Calculated properties

* AlInPt4Y2 [P-3m1]: WC (remark: doubtful: it includes the strain energy of another functional's geometry) formation energy -1.06 eV per atom
* Al3ZnCu4 [Pmma], neutral Cu monovacancy (V_{Cu}) (site 1 of 2), cell size N_atoms = 32: rMS-RPBEl density of states within about 0.4 eV of the Fermi level 0.212 states/eV per atom
* Cu7Ag3 [R-3m], Mn replacing Cu (Mn_{Cu}) (site 1 of 4), 14.3% Mn doping: r²SCAN density of states within about 0.4 eV of the Fermi level 0.336 states/eV per atom, spin polarisation near the Fermi level -16.14 %, net spin moment of the cell 3.964 μB, largest spin moment on one atom 3.825 μB
* ScO (scandium monoxide) [R-3m], (11-20) surface plane, 4.9-Å-thick slab: WC work function 2.22 eV
* (110) In2ZnZr3 surface [P4/mmm], 6.5-Å-thick slab: DFT-LDA work function 4.06 eV
* HgPb2Br4 [C2/m], neutral Pb vacancy, 35-atom cell, from the pure elements: DFT-LDA (remark: doubtful: it includes the strain energy of another functional's geometry) formation energy 1.60 eV
* CdPb3SSe3 [Imm2], isolated sheet, 1 monolayer: PET-OMat-S (machine-learned potential) (remark: doubtful: it includes the strain energy of another functional's geometry) formation energy -0.47 eV per atom
* Sc2PtPd [Fm-3m], neutral Pd-on-Pt antisite, 32-atom cell: r2SCAN+SOC density of states within about 0.4 eV of the Fermi level 0.603 states/eV per atom
* (010) Cd3S2Se surface [Cc], 10.9-Å-thick slab: HSE surface energy 0.34 J/m²
* Al6AsP5 [Cm], Si replacing P (Si_{P}) (site 2 of 3), 1/15 substitution: DFT-LDA (remark: doubtful: it includes the strain energy of another functional's geometry) substitution energy 2.71 eV
* SnZnBa [P6_3/mmc]: MACE-MPA-0 (machine-learned potential) volume 32.2 Å³ per atom [experiment: volume = 31.37 Å³/atom (diffraction)]
* (110) MnMoV2 surface [F-43m], 6.2-Å-thick slab: r²SCAN density of states within about 0.2 eV of the Fermi level 1.135 states/eV per atom
* CaCo4In6 [I-42m], (001) surface, 9.5 Å film: r²SCAN net magnetic moment 0.52 μB per atom
* (100) AuV surface [P2_1/m], 10.9-Å-thick slab: r²SCAN surface energy 1.45 J/m²
* NbMoSe4 [Pmma]: HSE06+D3(BJ) theoretical band gap 0.00 eV
* Y6TaO12 [R-3]: GGA-PBEsol elastic constant C33 279.7 GPa, elastic constant C44 59.13 GPa, Poisson's ratio (Hill average) 0.321